Calculated properties

Within HSEsol, Ba<sub>2</sub>IBrF<sub>2</sub> (Pmma) is found to have a calculated smallest direct gap of 5.10 eV, a bandgap calculated with spin–orbit coupling (SOC) of 4.87 eV, a density ρ of 5.44 g/cm^3 and a decomposition energy ΔE<sub>d</sub> (compound minus competing phases) of 14 meV atom⁻¹.

Within PBE, hexagonal Mg<sub>3</sub>BN<sub>3</sub> is found to have a calculated smallest direct gap of 1.40 eV.

Cu<sub>3</sub>Nb<sub>2</sub>O<sub>8</sub> (P-1) was studied in HSE06, where its calculated smallest direct gap equals 3.35 eV. Measurements on Cu3Nb2O8 (P-1) find a band gap of 2.5 eV (film, 145 nm, 295 K, UV-vis absorption edge).

Within r2SCAN, Rb<sub>2</sub>CaFe(CN)<sub>6</sub> (Fm-3m) is found to have a calculated smallest direct gap of 4.43 eV.

CsSrOsO<sub>4</sub> (P4/nmm) was studied in r2SCAN, where its calculated smallest direct gap equals 0.86 eV.

Within r2SCAN, SrMnGe (P4/nmm) is found to have a calculated smallest direct gap of 0.13 eV.

Within r²SCAN0, Ni2In-type SrF<sub>2</sub> is found to have a calculated smallest direct gap of 9.71 eV, a density ρ of 5.04 g/cm^3 and a decomposition energy ΔE<sub>d</sub> (compound minus competing phases) of 145 meV atom⁻¹. Experiment gives SrF2 (Fm-3m) a density of 4.24 g/cm³ (293 K).

Within r²SCAN+U, FePdF<sub>5</sub> (P-1) is found to have a calculated smallest direct gap of 2.29 eV.

BaYFeO<sub>4</sub> (Pnma) was studied in r²SCAN+U, where its calculated smallest direct gap equals 2.67 eV.

Within HSE06, ScAuSi (F-43m) is found to have a calculated smallest direct gap of 1.99 eV.

Li<sub>3</sub>P<sub>7</sub> (P6<sub>3</sub>) was studied in HSE06, where its calculated smallest direct gap equals 3.23 eV.

LuAG (Lu<sub>3</sub>Al<sub>5</sub>O<sub>12</sub>) was studied in HSE06, where its calculated smallest direct gap equals 6.64 eV, its density ρ equals 6.70 g/cm^3 and its decomposition energy ΔE<sub>d</sub> (compound minus competing phases) equals -27 meV atom⁻¹. When it is measured, the optical gap is 7.5 eV (garnet, Ce3+-activated phosphor host) and the density is 6.73 g/cm³ (garnet, single crystal).

Ba<sub>2</sub>Sr<sub>3</sub>O<sub>5</sub> (I4/mmm) was studied in HSE06, where its calculated smallest direct gap equals 3.60 eV.

SrLa2H8 (I4/mmm) was studied in HSE06, where its calculated smallest direct gap equals 2.58 eV, its density ρ equals 4.66 g/cm^3 and its decomposition energy ΔE<sub>d</sub> (compound minus competing phases) equals 29 meV atom⁻¹.

Within r²SCAN+rVV10, Ba<sub>2</sub>TeSe<sub>3</sub> (P1) is found to have a calculated smallest direct gap of 0.72 eV.

Within HSEsol, YInS2 (R-3m) is found to have a calculated smallest direct gap of 2.50 eV, a density ρ of 4.48 g/cm^3 and a decomposition energy ΔE<sub>d</sub> (compound minus competing phases) of 77 meV atom⁻¹.

Within HSE06, HfNF (R-3m) is found to have a calculated smallest direct gap of 3.64 eV.

δ-GaSe (P6<sub>3</sub>mc) was studied in HSE06+D3, where its calculated smallest direct gap equals 1.63 eV, its density ρ equals 5.21 g/cm^3 and its decomposition energy ΔE<sub>d</sub> (compound minus competing phases) equals -88 meV atom⁻¹. Measurements on GaSe (P63mc) find a band gap of 3.0 eV (film, 2 layers, 77 K, scanning tunnelling spectroscopy). Measurements on GaSe (phase not stated) find a density of 5.03 g/cm³ (298 K).

Within HSE06, HgCdAsI<sub>2</sub> (P2<sub>1</sub>/c) is found to have a calculated smallest direct gap of 1.81 eV.

Within HSE06, SrCa<sub>5</sub>Sn<sub>3</sub> (P3m1) is found to have a calculated smallest direct gap of 0.96 eV.

CsPbBiF<sub>6</sub> (P3m1) was studied in PBE0, where its calculated smallest direct gap equals 6.28 eV and its density ρ equals 6.26 g/cm^3.

Cu<sub>2</sub>SO<sub>4</sub> (Fddd) was studied in HSE06, where its calculated smallest direct gap equals 3.13 eV.

Within r²SCAN+U, Fe<sub>7</sub>O<sub>10</sub> (P-1) is found to have a calculated smallest direct gap of 1.31 eV.

Within HSE06, HgReCl<sub>6</sub> (C2) is found to have a calculated smallest direct gap of 2.57 eV.